Computed values

formula; space group; system; expt.; functional; remark; result
L12 PbPt3; #221; (221) surface; -; r2SCAN; -; surface energy 1.15 J m-2
Ba2C6Th; #65; -; -; r2SCAN+rVV10; -; formation energy -0.16 eV per atom
BiPuRh; #216; -; -; r2SCAN; -; volume 24.9 Å³ per atom
Ir2RbSb2; #139; -; -; r2SCAN; -; "D_calc 8.92 g/cm³; energy relative to the most stable decomposition products -7 meV per atom; cohesive energy per atom 4.39 eV per atom; electronic DOS g(E_F) 0.30 per eV per atom"
TiN-gated GaN with a 9-monolayer nitride barrier (layer sequence 7×Al, 2×Ga) and In in channel monolayer 3 at strain ε = −1%; -; -; -; PBE; planes in order from the GaN; "sheet carrier density 15.1 10¹²/cm²; average barrier height 1.78 eV; buckling of the flattest nitride plane 0.59 Å; depth of the channel electron gas 5.94 Å; energy splitting between quantized subbands 1.02 eV"
Li2PtO3 (lithium platinate); #12; -; -; r2SCAN; -; K_0 117 GPa
rock-salt SnAs; Fm-3m; compare: structure; -; RPBE; -; "V_RPBE 25.07 Å³ per atom; formation energy computed using the RPBE functional 0.011 eV per atom"
HfInB; P-3m1; -; -; r2SCAN; -; computed VBM–CBM gap 0.00 eV
CeAs; Fm-3m; -; ordered moment = 0.8 μB (for Ce); r2SCAN; the magnetic order is undecided; "maximum atomic magnetic moment μ_max 0.95 μB; spontaneous magnetization 0.00 T; spin polarization ratio at the Fermi energy (absolute value) 0.0 %; magnetic energy difference ΔE = E_other − E_FM (lowest-energy other order) 0.0 meV per magnetic atom"
Ga3LaNi2; #191; -; -; r2SCAN; -; "D_calc 7.83 g/cm³; energy relative to the most stable decomposition products 44 meV per atom; cohesive energy per atom 4.19 eV per atom; electronic DOS g(E_F) 0.54 per eV per atom"
Si: the Si(001) surface with 1 Cl, 1 Ge and 3 H added, structure 06756a; -; -; -; PBEsol; -; relative energy (starting structure = 0) -3.35 eV
Li3ScBr6 (lithium scandium bromide); #5; -; -; r2SCAN; -; net magnetic moment μ 0.00 μB/atom
NaCl-type thulium mononitride; -; -; -; r2SCAN; 4f moments left out; net magnetic moment μ 0.00 μB/atom
Au2ThZn2; #139; -; -; PBE; -; volume 20.7 Å³ per atom
spinel CuNi2S4; -; (100) surface, NM calculation; -; PBE; -; surface energy 0.50 J m-2
As4FKO6; #12; (001) surface; -; r2SCAN+rVV10; -; "semilocal ionization energy 5.53 eV; depth of the conduction band minimum below the vacuum level in semilocal DFT 1.96 eV"
LaY; #129; -; -; PBE; -; net magnetic moment μ 0.00 μB/atom
Ca4N12P6S; #217; -; -; r2SCAN; -; "D_calc 2.79 g/cm³; cohesive energy per atom 5.04 eV per atom"
K2LiGaF6:Cr³⁺ at 7 GPa; -; -; -; embedded-cluster CASCI(3,5) on r2SCAN orbitals; -; "⁴A_2 → ²E transition energy 1.948 eV; ⁴T_2 absorption band maximum 1.934 eV; Stokes shift of the ⁴T_2 band 0.331 eV; luminescence energy 1.603 eV"
Ba2Mn2O5; #55; -; -; r2SCAN+U; -; formation energy -2.54 eV per atom
layer of silicon 34 nm thick, doped with 4×10²⁰ cm⁻³ arsenic on a substrate with 5×10¹⁸ cm⁻³ boron and held at 1150 °C for 0.075 s with the interstitial concentration scaled by a factor of 2.3; -; -; -; r2SCAN solubility by mass action in a pair-diffusion simulation; -; active dopant conc. (surface) 15.9 10¹⁹ cm⁻³
Ba2CaScSi2; #115; (001) surface; -; PBE; -; surface energy 0.33 J m-2
BNi6Si2; #189; (11-21) surface; -; r2SCAN; on the NiB side of (11−21), nearest to Ni; r2SCAN dissociative adsorption energy of CH4 (adjacent fragments) -0.37 eV
B4CoPa; #65; -; -; PBE; -; volume 9.8 Å³ per atom
Ruddlesden–Popper Sr3Ti2O7; I4/mmm; -; -; r2SCAN; -; "D_calc 5.05 g/cm³; energy relative to the most stable decomposition products -2 meV per atom; cohesive energy per atom 6.27 eV per atom"
LaNi4Th; #216; -; -; r2SCAN; -; formation energy -0.27 eV per atom
HfO2: polar orthorhombic HfO2 with 2 O, 1 Zr and 2 H added, and 1 Hf removed, in charge state +2, structure 608dba; -; -; -; r2SCAN; -; relative energy (starting structure = 0) -0.24 eV
As2La3Sb; #129; -; -; r2SCAN+rVV10; -; "D_calc 6.10 g/cm³; energy relative to the most stable decomposition products 27 meV per atom; cohesive energy per atom 5.30 eV per atom; electronic DOS g(E_F) 0.07 per eV per atom"
CoGe2Ni; #31; (101) surface; -; PET-MAD; -; "transition-state energy for H2 dissociation (MLIP energies and geometries) 0.03 eV; non-dissociative H2 adsorption energy for structures optimised and evaluated with a machine-learning interatomic potential -0.09 eV; MLIP energy of adjacent coadsorbed H2 fragments (MLIP-relaxed structures) -0.01 eV"
BaH2Pd; #123; (110) surface, alternate slab termination; -; r2SCAN; perhaps lowered by a distortion; surface energy 0.59 J m-2
BeF5In; #15; -; -; r2SCAN+rVV10; -; volume 14.0 Å³ per atom
titanite-type AlCaO5Ta; -; -; -; r2SCAN; -; "D_calc 5.41 g/cm³; energy relative to the most stable decomposition products 6 meV per atom; cohesive energy per atom 6.80 eV per atom"